Computed values

When Hf3NbRh12 in Im-3m (at 6 GPa) is calculated with DFT-r2SCAN, the volume per atom is 14.5 Å³ per atom. When O2Te in Fdd2, orthorhombic is calculated with DFT-r2SCAN (remark: doubtful: it relaxed to a cell whose proportions differ from the given one's by over 8%), the calculated smallest valence-to-conduction band gap at the same k-point is 4.395 eV. In the lab, O2Te (alpha-O2Te (paratellurite), P41212) shows a smallest direct gap of 3.79 eV (powder, diffuse reflectance spectroscopy). We ran TM on HfS2Se4Ta2 in P3m1, trigonal and found that its DOS near E_F (about ±0.2 eV) is 0.614 states/eV per atom. We ran DFT-r2SCAN on Fe2Pt3Pd2 in C2/m (on the lattice of Fe2Pt3Ni2) and found that its DOS near E_F (about ±0.2 eV) is 0.762 states/eV per atom, its spin polarization near the Fermi level is -36.25 % and its maximum local spin moment is 3.228 Bohr magnetons. We ran DD-RSH-CAM on orthorhombic N2SiZn in Pna21, orthorhombic (applied [100]–[010] shear of +5.4%) and found that its calculated band gap E_g is 5.46 eV. When AlCr2LuO6 in R3, rhombohedral is calculated with r²SCAN+rVV10 (remark: doubtful), the direction-averaged hole mass m_h (harmonic mean) is 4.942 m_e. We ran MACE-MPA-0 (machine-learned potential) on Fe3In4Mn in P4/mmm, tetragonal and found that its polycrystalline shear modulus in the Voigt-Reuss-Hill approximation is 31.50 GPa, its VRH Young's modulus is 84.68 GPa, its C11 is 123.0 GPa, its C12 is 66.83 GPa, its C13 is 85.07 GPa and its C33 is 96.36 GPa. We ran HISS on K4CdAs2 in R-3m and found that its m_e* is 0.26 m_e. We ran DFT-PBEsol on BaAu3Cu2 in P6/mmm and found that its volume per atom is 19.2 Å³ per atom. We ran rev-vdW-DF2 on S7TeW3Zr in P3m1, trigonal (-0.8% isotropic strain within the (0001) plane) and found that its DOS near E_F (about ±0.4 eV) is 0.163 states/eV per atom, its elastic strain energy is 2.026 meV/atom and its mean in-plane stress (negative in compression) is -1.969 GPa. We ran TASK on AsCrS4 in C2/m, monoclinic (C2 before optimization) and found that its magnetic moment is 0.50 μB/atom. We ran DFT (LDA) on BiLa4Mg4O2Sb3 in Amm2, orthorhombic (remark: doubtful: it includes the strain energy of another functional's geometry) and found that its formation energy is -1.38 eV per atom.